Simulation summary

Q: What does HSE06 give for L10 MnAl (biaxial ε_∥ = -0.8%, (110) plane)?
A: The calculated bandgap energy is 0.00 eV.

Q: What does rMS-RPBEl give for the Pd-Ni-Ag-Sn compound PdNi2AgSn2 (space group Cmmm)?
A: The calculated bandgap energy is 0.00 eV.

Q: What does r2SCAN give for Sc2GeS (space group R-3m)?
A: The calculated bandgap energy is 0.00 eV.

Q: What does SCAN give for K2Pt3Te4 (space group Fmmm)?
A: The calculated bandgap energy is 0.75 eV.

Q: What does MS2 give for dhcp Pd (space group P6_3/mmc)?
A: The calculated bandgap energy is 0.00 eV.
Measurements on Pd (Fm-3m) find a band gap of 0 eV (a metal, no gap).

Q: What does evGW0@r²SCAN give for CuIn2PSe2 (space group I-4m2) (external pressure of 4 GPa)?
A: The calculated bandgap energy is 0.38 eV.

Task: estimate the PBEsol result for the Sc-Hf-Zr compound Sc9Hf2Zr (space group Immm) (-2.25% [010] uniaxial strain, lateral dimensions fixed).
Answer: calculated bandgap energy 0.00 eV

Q: What does LDA give for sodium aluminum vanadium oxide (NaAlVO4) (space group I-4)?
A: The calculated bandgap energy is 0.00 eV.

Q: What does r2SCAN give for CaZrGeO5 (space group C2/c) (+1.6% biaxial strain in the (001) plane, other dimensions held)?
A: The calculated bandgap energy is 4.40 eV.

Task: estimate the GW (G0W0@r²SCAN) result for 3C-AlN (strained +1.12% in shear between [110] and [001]).
Answer: calculated bandgap energy 4.98 eV
Experimentally, unstrained AlN (zincblende, F-43m) has a band gap of 5.34 eV.

Task: estimate the M05-2X result for barium aluminum niobium oxide (Ba2AlNbO6) (space group Pmmm) (in the unit cell of Pb2AlNbO6).
Answer: calculated bandgap energy 4.93 eV

Task: estimate the GW (G0W0@r²SCAN) result for ordered TlInBr2.5Cl0.5 (space group P1).
Answer: calculated bandgap energy 2.58 eV

Q: What does PBEsol give for SnO2 (space group Pnma)?
A: The calculated bandgap energy is 1.09 eV.
As measured, SnO2 (rutile, P42/mnm) has a band gap of 3.8 eV (powder, UV-vis-NIR diffuse reflectance).

Task: estimate the HSE06 result for lithium indium telluride (LiInTe2) (space group R-3m).
Answer: calculated bandgap energy 0.25 eV
Measurements on LiInTe2 (chalcopyrite, I-42d) find a band gap of 1.46 eV.

Task: estimate the PBEsol result for NbZn2Ag (space group P4/mmm) (on the lattice of NbAu2Ag).
Answer: calculated bandgap energy 0.00 eV

Q: What does r²SCAN50 give for InGa5As3Sb3 (space group P3m1) (biaxial ε_∥ = +1.6%, (0001) plane)?
A: The calculated bandgap energy is 2.25 eV.

Task: estimate the HSE06 result for cadmium arsenide (CdAs2) (space group I4_122).
Answer: calculated bandgap energy 0.92 eV
Measurements on it find a band gap of 1.0 eV (tetragonal).

Q: What does HSE06 give for Rb2ThBr2I4 (space group C2/m) (in the unit cell of Cs2ThBr2I4)?
A: The calculated bandgap energy is 4.18 eV.

Q: What does HSE06 give for cadmium zinc telluride (CdZn2Te3) (space group P3m1) (external pressure of 1.5 GPa)?
A: The calculated bandgap energy is 1.84 eV.

Task: estimate the LDA result for iron silicide (FeSi2) (space group P4/mmm) (uniaxial strain ∥ [001]: -2%).
Answer: calculated bandgap energy 0.00 eV
Experiment gives unstrained FeSi2 (β, orthorhombic, Cmce) a band gap of 0.87 eV (298 K, direct).

Task: estimate the LDA (VWN) result for TaWSe3S (space group Pm) (+1.5% biaxial strain in the (001) plane).
Answer: calculated bandgap energy 0.00 eV

Q: What does HISS give for lanthanum gold germanide (La4Au3Ge) (space group Pmm2)?
A: The calculated bandgap energy is 0.00 eV.

Q: What does LDA give for rubidium gold sulfide (RbAuS) (space group Cmcm)?
A: The calculated bandgap energy is 1.76 eV.

Task: estimate the HSE06 result for ordered In0.5Ga0.25Al0.25P (space group Pmm2).
Answer: calculated bandgap energy 2.10 eV
Experiment gives In0.5Ga0.25Al0.25P (alloy, F-43m) a band gap of 2.25 eV (disordered alloy, at direct-indirect crossover composition).